DFT results

DFT (PBEsol) gives Bi2Sb4O8BrCl [I4/mmm] a calculated band gap of 0.56 eV.

DD-r²SCANH gives Ca1 O8 S1 Te1 Zn1 [P3m1] a calculated minimum direct band gap of 6.076 eV.

HSE06 hybrid DFT gives SiGe [Pnnm] a calculated minimum direct band gap of 1.297 eV.

vdW-DF3-opt2 predicts that Al2 As7 Ga5 In1 Sb1 [Pm] has a ΔEf of -0.28 eV atom⁻¹.

HSE06 hybrid DFT predicts that K1 Rb1 Se1 Zn1 [F-43m] has a lowest optical-branch frequency at the BZ center (negative for an imaginary mode) of 55.82 1/cm.

DFT-LDA predicts that MgNa2SnS4 [P-42m] (on the lattice of MgAg2SnS4) (remark: doubtful) has a directionally averaged hole effective mass (harmonic mean) of 2.198 mₑ.

mBEEF predicts that Al2 Ni1 Pt2 Ru3 [P4/mmm] (shear strain of +3.6% between the [001] and [110] directions) has a calculated band gap of 0.00 eV.

HSE06 hybrid DFT gives Hf1 Ni4 S4 [I-42m] (+1% biaxial strain in (110), no Poisson relaxation) a calculated band gap of 0.00 eV.

HSE06 hybrid DFT predicts that magnesium boron nitride (Mg3BN3) [P4/mmm] (-0.75% biaxial strain parallel to (100)) has a lowest optical-branch frequency at the BZ center (negative for an imaginary mode) of 149.2 1/cm.

PET-OMat-S (machine-learned potential) predicts that C2 P1 Si1 Ta4 [P-6m2] has a lowest optical-branch frequency at the BZ center (negative for an imaginary mode) of 78.60 1/cm.

HSE06 hybrid DFT predicts that Al3 Cu2 Eu1 [P6/mmm] (remark: doubtful) has an electronic DOS in a window of about ±0.2 eV centered on the Fermi energy of 0.278 states/eV per atom.

vdW-DF-C09 gives Al7 P4 Sb3 [R3] (-3% biaxial strain parallel to (11-20)) a calculated minimum direct band gap of 1.283 eV.

optB88-vdW gives Al3 Fe4 Ga1 Nb4 Ru4 [P-43m] (remark: doubtful: it includes the strain energy of another functional's geometry) a ΔEf of -0.49 eV atom⁻¹.

r²SCAN+rVV10 gives Re1 S2 Se1 Sn1 Te1 [Cm] a mean distance d_avg of the 6 nearest atoms from the Re site of 2.532 Å.

TASK gives Au1 Hg2 In1 S4 [Cm] a 589 nm reflectivity of 21.71 %, a refractive index at a wavelength of 589 nm of 2.659, an imaginary part of the refractive index at 589 nm of 0.444, a refractive index at a wavelength of 193 nm of 2.213 and an imaginary part of the refractive index at 193 nm of 1.034.

DFT (PBEsol) predicts that Cu3 Ta1 Zr2 [P4/mmm] has a bulk elastic modulus of 149 GPa.

DFT (PBEsol) predicts that Ca1 Ni1 O2 [Pmmn] (2 GPa) has a calculated band gap of 0.00 eV.

Experimentally, HgI (I4/mmm) has a band gap of 2.37 eV (at 300 K, by optical absorption, on a single crystal). DFT (PBEsol) predicts that moschelite (mercurous iodide) [I4/mmm] (0.5 GPa) has a calculated band gap of 1.24 eV.

DFT (PBEsol) predicts that stannite Cu2HgSiTe4 [I-42m] has an average volume per atom of 27.3 A^3/atom.

r2SCAN meta-GGA gives Al2 Ga2 N7 Sc3 [R3m] (uniaxial [11-20] strain of +1.2%) an average volume per atom of 10.0 A^3/atom.

PET-MAD-S 1.6 (machine-learned potential) predicts that H2 Ra2 S1 [I4/mmm] has an average volume per atom of 25.5 A^3/atom.

AM05 predicts that Cl6 In2 La1 Na1 [R3] has a ΔEf of -1.66 eV atom⁻¹.

r2SCAN meta-GGA gives C2 Ca1 Co1 Os1 [I-4m2] a D_calc of 7.970 g/cc, a mean NN distance of 2.207 Å, an a-axis lattice constant of 3.563 Å, a lattice constant c of 10.28 Å and a mean distance d_avg of the 4 nearest atoms from the Os site of 2.005 Å.

PBE0-1/3 gives Br5 Ni1 Rb2 [I4mm] an average volume per atom of 35.5 A^3/atom.

HSE06 hybrid DFT gives As1 Cu1 Se4 [C2/m] an electronic DOS in a window of about ±0.2 eV centered on the Fermi energy of 0.410 states/eV per atom.

DFT-LDA predicts that Al3 Co2 Cu1 [P4/mmm] (+1.5% biaxial strain parallel to (100)) has an average volume per atom of 11.6 A^3/atom.

r2SCAN meta-GGA predicts that Ga1 Mg4 Pt2 Sn1 [P-6m2] has a D_calc of 7.530 g/cc, a mean NN distance of 2.677 Å, an a-axis lattice constant of 4.490 Å, a lattice constant c of 8.534 Å and a mean distance d_avg of the 3 nearest atoms from the Sn site of 2.593 Å.

DFT (PBEsol) gives Ge1 O3 Ti1 [P4mm] (4 GPa) an average volume per atom of 11.7 A^3/atom.

HSE06 hybrid DFT predicts that SrY2S3 [P-3m1] (P3m1 order with 33% unlike pairs) (remark: doubtful: it includes the strain energy of another functional's geometry) has a ΔEf of -2.20 eV atom⁻¹.

SevenNet-0 (machine-learned potential) gives Al2 Ba1 O6 Zr1 [P4/mmm] a bulk elastic modulus of 200 GPa.

SevenNet-0 (machine-learned potential) predicts that Mo3 Nb2 W4 [P-3m1] (remark: without LO-TO splitting) has a highest phonon wavenumber at q = 0 (without LO–TO splitting) of 196 1/cm.

HLE17 predicts that Ba3 O1 P2 Zn1 [P4/mmm] (remark: doubtful) has a CBM effective mass of 0.62 mₑ.